Within HSE06 + spin-orbit coupling, conduction-band electrons in C$_4$H$_2$KN$_3$O (P2$_1$/c, No. 14) (remark: The electrons are so heavy that they may hop rather than move in bands, which the calculation assumes) is found to have a highest power factor normalised by the relaxation time at room temperature of 6.6 ×10¹⁰ W/(m K² s), a highest power factor normalised by the relaxation time at 600 K of 6.0 ×10¹⁰ W/(m K² s) and a highest power factor normalised by the relaxation time at 900 K of 5.3 ×10¹⁰ W/(m K² s).
Within r2SCAN + spin-orbit coupling, NaMg2VF8 (Cmmm) is found to have a magnetocrystalline anisotropy K of 0.097 MJ/m³ and an E$_{MCA}$ of 0.085 meV per magnetic atom.
H2 O13 Ti6 (C2/m, No. 12) was studied in DFT-r2SCAN, where its rms displacement of Ti along the a axis at 298 K equals 0.076 Å, its RMS atomic displacement (Ti, b axis, 298 K) equals 0.066 Å, its rms thermal displacement of Ti atoms parallel to c at 298 K equals 0.070 Å, its rms displacement of O along the a axis at 298 K equals 0.089 Å, its RMS atomic displacement (O, b axis, 298 K) equals 0.094 Å and its rms thermal displacement of O atoms parallel to c at 298 K equals 0.085 Å.
C$_7$H$_2$Ag$_2$O$_6$ (C2/c, No. 15) was studied in r2SCAN + spin-orbit coupling, where its relaxation-time-normalized conductivity at 900 K (undoped, third-highest principal value) equals 3.3e-05 ×10¹⁸ per Ω m s.
Zr10IrSb5 (I422) was studied in DFT-r2SCAN, where its EFG tensor eigenvalue V$_{zz}$ for Ir equals 19.9 ×10²¹ V/m², its η of the EFG at Ir equals 0.00, its Ir quadrupolar coupling magnitude equals 393 MHz and its maximum iridium nuclear quadrupole resonance (NQR) frequency equals 196 MHz.
Nb2 O12 P3 (C2/c, No. 15) was studied in DFT-r2SCAN, where its D$_{sw}$ equals 380 meV Å² and its magnetic exchange stiffness (A$_{ex}$) equals 0.62 pJ/m.
10H-ZnS (P6$_3$mc, No. 186) was studied in DFT-r2SCAN, where its Fröhlich coupling constant α for holes equals 1.17, its h⁺ polaron binding energy equals 51 meV and its h⁺ polaron eff. mass equals 1.5 mₑ.
Holes in AgBi(SO4)2 (R-3) was studied in HSE06 + spin-orbit coupling, where its Seebeck coefficient (1e+18 cm⁻³ doping, 300 K) equals 736 μV/K, its Seebeck coefficient (1e+19 cm⁻³ doping, 300 K) equals 538 μV/K, its Seebeck coefficient (1e+20 cm⁻³ doping, 300 K) equals 341 μV/K and its Seebeck coefficient (1e+21 cm⁻³ doping, 300 K) equals 158 μV/K.
Within DFT-r2SCAN, Ga1 La1 Pt1 Y1 (Amm2, No. 38) is found to have an EFG tensor eigenvalue V$_{zz}$ for Pt of -33.9 ×10²¹ V/m² and a η of the EFG at Pt of 0.79.
Within r2SCAN with HSE06 band edges, the Pm$_\text{K}$ defect in B10 H4 K4 O19 (C2/c, No. 15) (Wyckoff site 8f, x = 0.22, y = 0.39, z = 0.35, optimal growth conditions for forming this defect) is found to have a defect formation energy ΔH$_D$,q (q = +1, E$_F$ = E$_V$) of 0.92 eV.
Within HSE06 + spin-orbit coupling, As1 Ba1 Bi1 Ca2 (P4mm, No. 99) is found to have an undoped thermopower S at 900 K with relaxation time inversely proportional to the DOS of -763 μV/K.
Within DFT-r2SCAN, Mn3 Ni2 Y1 (Amm2, No. 38) is found to have a C44 of 52.8 GPa, a C55 of 62.6 GPa and a C66 of 66.8 GPa.
Within DFT-r2SCAN, Y2PtAg (Pmc21) is found to have an EFG tensor eigenvalue V$_{zz}$ for Pt of -18.7 ×10²¹ V/m² and a η of the EFG at Pt of 0.63.
Within DFT-r2SCAN, monoclinic BaCO3 (P21/m) (at 300 K) is found to have a κ$_L$ along a of 2.5 W/m·K, a κ$_L$,b of 2.6 W/m·K and a lattice thermal conductivity along the c axis of 2.3 W/m·K. Experimentally, BaCO3 (Pnma) has a thermal conductivity of 2.3 W/(m K) (polycrystal, 99% dense, 308 K, steady state).
The Va$_\text{Au}$ defect in Au1 Cu1 Se4 (P2$_1$/m, No. 11) was studied in DFT-HSE06 (remark: further charges may be stable), where its (1+/1-) CTL above the VBM equals 0.38 eV and its (1+/1-) CTL below the CBM equals 0.10 eV.
Within HSE06 + spin-orbit coupling, Te1 Zn1 (P6$_4$22, No. 181) is found to have an intrinsic conductivity per unit relaxation time (σ/τ) at T = 600 K of 2e-05 ×10¹⁸ per Ω m s.